According to r2SCAN+rVV10, monoclinic RhSb3Se3S5 (No. 8) has a lattice constant a of 12.60 Å, a lattice constant b of 7.349 Å, a lattice constant c of 7.351 Å, a density of 5.152 g/cm³, a mean distance to the nearest neighbour of 2.516 Å and a β of the conventional cell of 125.0 °.
According to DFT (LDA), cubic InPtNiRu (No. 216) (remark: doubtful: it includes the strain energy of another functional's geometry) has a formation energy of 0.11 eV per atom.
According to vdW-DF-cx, NbCdI4 (C2/m) has a density of states within about 0.2 eV of the Fermi level of 0.713 states/eV per atom.
According to PET-OMat-S (machine-learned potential), triclinic AlCd2AgSe4 (No. 1) (P1-type order, 58% pairs of dissimilar atoms) has a bulk modulus of 40 GPa.
At the optPBE-vdW level, triclinic AlTeF (No. 2) shows a bulk modulus of 20 GPa.
According to EAM (force field), ZrPt7 (I4/mmm) has a bulk modulus of 193 GPa.
According to N12, tetragonal Cu9Pd2Pt (No. 139) (I4/mmm-type order, 56% pairs of dissimilar atoms) (remark: doubtful: it includes the strain energy of another functional's geometry) has an energy relative to the P4/mmm order of -1.759 meV/atom.
At the DFT-PBEsol level, LiZr3C2 (P63/mmc) (on the lattice of MgZr3C2) shows a density of states within about 0.4 eV of the Fermi level of 0.583 states/eV per atom.
At the DFT-PBEsol level, cubic SnFePtMn (No. 216) (at 4 GPa) shows a density of states within about 0.2 eV of the Fermi level of 0.400 states/eV per atom, a mean Fermi velocity of 4.729 10⁵ m/s, a spin polarisation near the Fermi level of 51.56 % and a largest spin moment on one atom of 3.262 μB.
According to r2SCAN+rVV10, triclinic FeCuBr2I2 (No. 1) ((010) in-plane biaxial strain of -1%) has a largest spin moment on one atom of 3.710 μB, an energy relative to the unstrained cell of 0.607 meV/atom and a mean in-plane stress, positive in tension of -0.308 GPa.
According to r2SCAN+D3(BJ), orthorhombic Al5P2AsSb2 (No. 44) has a hole mass (harmonic mean over directions) of 0.271 m_e.
At the DFT-r2SCAN level, K3Na2AuO2Te (P-4m2) shows a formation energy of -1.16 eV per atom.
According to optB88-vdW, monoclinic Al7Ti3 (No. 12) has a density of states within about 0.2 eV of the Fermi level of 0.475 states/eV per atom.
At the MACE-MPA-0 (machine-learned potential) level, Mo2Ir3Zn (P4/mmm) shows a volume of 14.7 Å³ per atom.
According to DFT-HSE06, monoclinic InRuO4 (No. 14) has a magnetic moment of 0.50 μB per atom.
At the DFT (LDA) level, tetragonal Y8AsP3Sb4 (No. 139) (remark: doubtful: it includes the strain energy of another functional's geometry) shows a formation energy of -1.33 eV per atom.
According to revPBE0, cubic FeCaSrH6 (No. 216) has a computed band gap of 4.71 eV.
According to SG4, monoclinic Ba2Hg2PBiO (No. 8) (remark: doubtful: the cells may differ in a second way, such as a distortion that only some of them made, so their differences needn't come from the stated change) has a density of states within about 0.2 eV of the Fermi level of 0.084 states/eV per atom.
According to LAK, orthorhombic MoV2O8 (No. 35) (remark: doubtful: it includes the strain energy of another functional's geometry) has a formation energy of -2.37 eV per atom.
According to DFT-PBEsol, monoclinic Mn4CaBaAs4 (No. 6) (remark: not the ground state) has a formation energy of -0.42 eV per atom.
At the DFT-HSE06 level, Rb2NiBr5 (I4mm) shows a largest spin moment on one atom of 1.125 μB.
According to PET-OMat-S (machine-learned potential), monoclinic Nb2Zr2B3 (No. 12) has a volume of 15.2 Å³ per atom.
According to r2SCAN+rVV10, orthorhombic Zn3MgS2Se2 (No. 25) has a computed band gap of 2.29 eV.
At the DFT-PBEsol level, tetragonal In2Pd12ZrHf (No. 139) shows a density of states within about 0.4 eV of the Fermi level of 0.458 states/eV per atom, a shear modulus (Hill average) of 73.94 GPa, a Young's modulus (Hill average) of 195.6 GPa, an elastic constant C11 of 300.1 GPa, an elastic constant C12 of 102.3 GPa and an elastic constant C13 of 151.8 GPa.
At the DFT-HSE06 level, PbMn2F6 (P-31m) shows a magnetic moment of 1.11 μB per atom.
According to EAM (force field), tetragonal Mo3Ta2 (No. 139) has a bulk modulus of 228 GPa.
Experimentally, unstrained AlAs (F-43m) has a volume of 22.67 Å³/atom (diffraction). According to CHGNet 0.3.0 (machine-learned potential), B8 aluminum arsenide ((0001) in-plane biaxial strain of -2%) has a volume of 18.3 Å³ per atom.
According to AM05, rhombohedral Bi6AgCo (No. 148) has a density of states within about 0.2 eV of the Fermi level of 0.688 states/eV per atom.
At the DFT-r2SCAN level, a nanosheet of Hg6TeS3Se2 (in-plane strain: +0.8%, biaxial) (remark: doubtful) shows an ionization energy of 5.49 eV.
At the DFT-HSE06 level, orthorhombic Ga6AsP5 (No. 21) ([010] axis strained by +1.6%, remaining dimensions unchanged) shows a computed band gap of 2.17 eV.
According to PET-MAD-S 1.6 (machine-learned potential), V4ZrC4 (I4/m) has a formation energy of -0.69 eV per atom.
At the DFT (LDA) level, cubic CuSi2 (No. 225) shows a formation energy of 0.13 eV per atom.